First-principles data

Within r2SCAN, the (210) surface of Zr4Fe4Si7 (I4/mmm) is found to have a surface energy of 2.41 J/m2.
Within r2SCAN, BaSF (C2/m) is found to have a ρ of 4.57 g/cm3, a formation energy ΔEcp relative to the most competing phases of -14 meV per atom and a cohesive energy of 4.90 eV per atom.
ScBC (P6_3/mmc) was studied in r2SCAN, where its modulus of rigidity equals 225 GPa and its modulus of elasticity in tension equals 510 GPa.
Na2NiO2 (Cmc21) was studied in HSE06+D3, where its ω_max(Γ) in HSE06 without LO-TO splitting equals 651 1/cm, its Raman scattering efficiency of the strongest peak above 50 cm⁻¹ (HSE06) equals 14.5 10⁻⁹ per cm and steradian, its area of the most intense Raman band as a percentage of the total spectral area (HSE06) equals 18 % and its total Raman dS/dΩ (HSE06, non-LO modes with ω > 50 cm⁻¹) equals 79.9 10⁻⁹ per cm and steradian.
Within r2SCAN, the Nb3Al2N(100) surface (P4_132) is found to have a surface energy of 2.49 J/m2.
Li2SrSiTe4 (I-42m) was studied in Boltzmann equation in r²SCAN, where its proportion of κL due to wave-like phonon tunnelling at 300 K (Boltzmann equation, r2SCAN) equals 6.54 %, its κph anisotropy ratio (max/min, 300 K, r2SCAN-BTE) equals 1.31, its lattice contribution to the thermal conductivity along the least conducting axis at 300 K, calculated by solving the BTE with the r²SCAN functional equals 1.08 W m⁻¹ K⁻¹, its average phonon broadening relative to mode frequency at 300 K from the BTE with the r2SCAN functional equals 2.67 % and its Tr(κL)/3 (r2SCAN, T = 300 K) equals 1.3 W m⁻¹ K⁻¹.
Within HSE06, BiO2 (C2/c) is found to have a calculated Eg of 2.25 eV. Experiment gives it a band gap of 2.0 eV (powder).
Within r²SCAN+U, Cu3VO4 (I-42m) is found to have a formation energy of -1.34 eV per atom.
Within r²SCANh, WAs14O24 (P1) is found to have a mean atomic volume of 17.2 Å^3/atom.
Ag2Au3 (P4/m) was studied in r²SCAN+rVV10, where its ρ equals 15.70 g/cm3, its formation energy ΔEcp relative to the most competing phases equals 0 meV per atom, its cohesive energy equals 3.63 eV per atom and its electronic DOS g(EF) equals 0.25 per eV per atom.
Pt12Si5 (I4/m) was studied in r2SCAN, where its total magnetic moment per atom equals 0.00 Bohr magnetons per atom.
ZnNiSi2O6 (C2/c) was studied in r²SCAN+U, where its maximum local magnetic moment equals 1.72 Bohr magnetons, its volume magnetization μ0M equals 0.00 T and its ferromagnetic stabilization energy relative to the lowest competing magnetic order equals -1 meV per magnetic atom.
Within LDA, HfMoSb4 (Cm) is found to have a formation energy of -0.27 eV per atom.
FeO (C2/c) was studied in r²SCAN+U, where its compression modulus equals 162 GPa. When FeO (NaCl type, Fm-3m) is measured, the bulk modulus is 146 GPa (298 K, nonstoichiometric FexO, independent of x; isothermal, with pressure derivative 4, hydrostatic X-ray compression).
the ZnSe(10-11) surface (P6_222) was studied in r²SCAN+rVV10, where its surface energy equals 0.57 J/m2. Experimentally, ZnSe (F-43m) has a surface energy of 0.6 J/m² ((110) face, fracture energy, fracture experiments).
the CsCl-type NiSi(100) surface (spin polarization neglected) was studied in r2SCAN, where its E_vac − EF equals 4.98 eV. Measurements on NiSi (Pnma) find a work function of 4.84 eV.
GeAsTe2 (P4/mmm) was studied in r²SCAN+rVV10, where its ħω_p,a equals 7.72 eV, its ωp (E ∥ b) equals 7.94 eV, its unscreened plasma frequency along c equals 7.94 eV and its maximum plasma frequency over all directions equals 7.94 eV.
ZrRhCu2 (I4/mmm) was studied in r²SCAN+rVV10, where its ħω_p,a equals 5.14 eV, its ωp (E ∥ b) equals 5.14 eV, its unscreened plasma frequency along c equals 3.83 eV and its maximum plasma frequency over all directions equals 5.14 eV.
Within r2SCAN, BaAg2Zn3 (P6/mmm) is found to have a ρ(300 K) of 33.8 μΩ·cm.
Within r²SCAN+rVV10, the Te2Se3Br(100) surface (P-1) is found to have a surface energy of 0.17 J/m2.
Mn5Al (C2/m) was studied in r2SCAN, where its modulus of rigidity equals 65 GPa and its modulus of elasticity in tension equals 151 GPa.
Within r2SCAN, the (130) surface of ScAlGe (Cmcm) is found to have a surface energy of 0.95 J/m2.
V5Al2C3 (R-3m) was studied in isotropic Eliashberg theory in r²SCAN, where its isotropic Eliashberg Tc equals 0.0 K.
VFeP (Pnma) was studied in r2SCAN, where its ρ equals 6.77 g/cm3, its formation energy ΔEcp relative to the most competing phases equals -75 meV per atom, its cohesive energy equals 4.95 eV per atom and its electronic DOS g(EF) equals 0.24 per eV per atom.
Ga2TeS2 (I41md) (bands: hse06, direction: fastest, kelvin: 300, field: 100, length: 50, height: 0.5) was studied in ensemble Monte Carlo (on r²SCAN's valleys corrected by HSE06, with an input set by hand) (remark: with an input chosen by hand), where its MC-simulated electron mobility μn along the applied field equals 85 cm2/V·s.
LiSnF3 (R3m) was studied in HSE06, where its calculated Eg equals 4.82 eV.
the BaPt2SnBi(010) surface (P2_1/m) was studied in r2SCAN, where its surface energy equals 0.71 J/m2.
MgGa2N2 (R-3m) was studied in r2SCAN, where its r2SCAN-BTE κl ∥ a at 300 K equals 22.98 W m⁻¹ K⁻¹, its lattice contribution to the thermal conductivity along b at 300 K (Boltzmann transport, r2SCAN meta-GGA) equals 22.98 W m⁻¹ K⁻¹, its phonon thermal conductivity along the c axis at 300 K from r2SCAN Boltzmann transport calculations equals 23.09 W m⁻¹ K⁻¹, its phonon MFP at 50% of cumulative κL at 300 K from the Boltzmann transport equation with r2SCAN equals 51.1 nm, its isotope-pure κph at T = 300 K, averaged over directions (BTE, r2SCAN) equals 23.93 W m⁻¹ K⁻¹ and its four-phonon scattering fraction for heat-carrying modes at 300 K from the Boltzmann transport equation with r2SCAN equals 3.6 %.
Within r2SCAN, the (131) surface of Tc2Co (Cmcm) is found to have a surface energy of 2.50 J/m2.
Within r²SCAN+rVV10, Cs5Ga3Se7 (C2/m) is found to have a modulus of rigidity of 7 GPa and a modulus of elasticity in tension of 18 GPa.
Within r²SCANh, Tl2O3 (Ia-3) (no spin) is found to have a formation energy of -0.75 eV per atom. Experimentally, Tl2O3 (Ia-3) has a formation enthalpy of -390 kJ/mol (298 K, Kubaschewski thermochemical tables).
Within r2SCAN, the NbMo6(10-14) surface (R-3m) is found to have a surface energy of 3.19 J/m2.